Computed values

formula & symmetry & case & expt. & method & remark & result \\
\hline
CdHg7Zn2Te10 & P1 & - & - & Stillinger-Weber (force field) & - & isotropic shear modulus μ (Hill approximation) 15.89 GPa; VRH Young's modulus 42.59 GPa; highest zone-center phonon frequency of the computed cell 255.6 cm^-1; excess enthalpy over a mechanical mixture of Cm Cd4ZnTe5 and Cm Hg4ZnTe5 -0.025 meV atom⁻¹ \\
Zn4S3O & P-43m & neutral H interstitial, 32-atom cell, from the pure elements & - & SevenNet-l3i5 (machine-learned potential) & - & formation energy E_f 0.16 eV \\
antimony triselenide & - & isolated sheet & - & PBEsol & - & electron affinity (EA) 4.94 eV \\
CdZnS2 & R3m & (11-20) surface, 3.9 Å film & - & HSE06@PBE & - & IP 6.80 eV \\
Ru3Ga & P63/mmc & - & - & PBE & - & total magnetic moment per atom 0.19 μ_B/atom \\
tetragonal zirconium oxysulfide & - & - & ZrOS (P213): volume 15.40 Å³/atom (diffraction) & MACE-MPA-0 (machine-learned potential) & - & average volume per atom 13.9 A^3/atom \\
Ru4IrCu3Al6 & Amm2 & - & - & optB88-vdW & doubtful: it includes the strain energy of another functional's geometry & formation energy from the elements -0.45 eV/atom \\
InGa4As5 & Imm2 & (100) surface, 4.1 Å film & - & PBE & - & electron affinity (EA) 3.70 eV \\
SrCo2As2 & I4/mmm & (101) surface, 7.5 Å film & - & PBE & - & total magnetic moment per atom 0.00 μ_B/atom \\
L12 Ni3Fe & - & Zn_Fe, with 25% zinc & - & PBE & - & a-axis length 3.551 angstrom; average distance from the dopant site to its 12 nearest neighbors 2.531 angstrom; relative change in volume per atom 0.499 % \\
NaSbSeTe & R3m & (11-20) surface, 6.3 Å film & - & PBE+D3(BJ) & - & electron affinity (EA) 3.97 eV \\
ω-titanium(10-10) & - & 14.5 Å thick film & Ti (phase not stated): mean surface energy 1.69 J/m² (at the melting point) & PBEsol & doubtful: it includes the strain energy of another functional's geometry & surface energy per unit area 2.56 J/m² \\